orthorhombic IrPtO₄ (space group Pmmm, #47), -0.5% biaxial strain in the (001) plane | GGA-PBE | computed band gap: 0.00 eV
cubic KCdWNbO₆ (space group F4̄3m, #216) | PET-OMat-S (machine-learned potential) | volume: 13.2 Å3/atom
tetragonal LaAuTi₂O₆ (space group P4/mmm, #123) | r2SCAN+D3(BJ) (remark: doubtful) | directionally averaged hole effective mass (harmonic mean): 1.350 mₑ
tetragonal CdZn₂O₃ (space group I4̄m2, #119) | GGA-PBE | lattice constant a: 3.373 angstrom | lattice parameter c: 14.56 angstrom | density: 5.839 g/cc | average nearest-neighbor distance ⟨d_NN⟩: 2.047 angstrom
Cd2SSe (space group P3m1) | DFT-LDA | lowest Γ-point phonon frequency excluding acoustic modes (imaginary reported as negative): 38.48 cm^-1
tetragonal PtNi (space group P4/nmm, #129) | GGA-PBE | computed band gap: 0.00 eV; vs experiment: Pt0.5Ni0.5 (alloy, disordered fcc, Fm-3m): band gap = 0 eV (a metal, no gap)
MgCdTe2 (space group R3m), +1.5% biaxial strain in the (0001) plane | DFT-LDA | computed band gap: 1.10 eV
C49 TiSi₂, +1.5% shear strain between [100] and [010] | r²SCAN | near-Fermi-level density of states (DOS, window half-width ≈ 0.2 eV): 0.237 states/eV per atom
SrZrS2F2 (space group P4mm) | SevenNet-0 (machine-learned potential) | lowest Γ-point phonon frequency excluding acoustic modes (imaginary reported as negative): 63.66 cm^-1
ScMn6Ge6 (space group P6/mmm) | MACE-MPA-0 (machine-learned potential) | volume: 14.2 Å3/atom; vs experiment: volume = 14.33 Å³/atom (diffraction)
Rh (space group Fm-3m) | PBEsol+SOC | near-Fermi-level density of states (DOS, window half-width ≈ 0.2 eV): 1.379 states/eV per atom | mean Fermi velocity ⟨v_F⟩: 5.699 10⁵ m/s
tetragonal LuVN₂F₂ (space group P4̄m2, #115), on the lattice of LuTaN2F2 | revTPSS | computed minimum direct band gap: 0.430 eV
orthorhombic BC₂N (space group Pmm2, #25) | GGA-PBE (remark: doubtful: it includes the strain energy of another functional's geometry) | formation enthalpy: -0.16 eV atom⁻¹
trigonal BaCd₂P₂ (space group P3̄m1, #164) | GGA-PBEsol (remark: doubtful) | effective mass of electrons: 0.08 mₑ
InS, sheet, +0.75% uniaxial strain in its plane, at right angles to a shortest lattice vector | GGA-PBEsol (remark: doubtful) | directionally averaged hole effective mass (harmonic mean): 3.464 mₑ
2H-WSe2 (space group P63/mmc), +1.6% biaxial strain in the (0001) plane | PBE+D3(BJ) | lowest Γ-point phonon frequency excluding acoustic modes (imaginary reported as negative): 24.90 cm^-1 | mean high-frequency relative permittivity: 13.22 | static refractive index n(0) averaged over directions: 3.635; vs experiment: unstrained WSe2 (P63/mmc): refractive index = 4.5 (at 589 nm, only one index listed)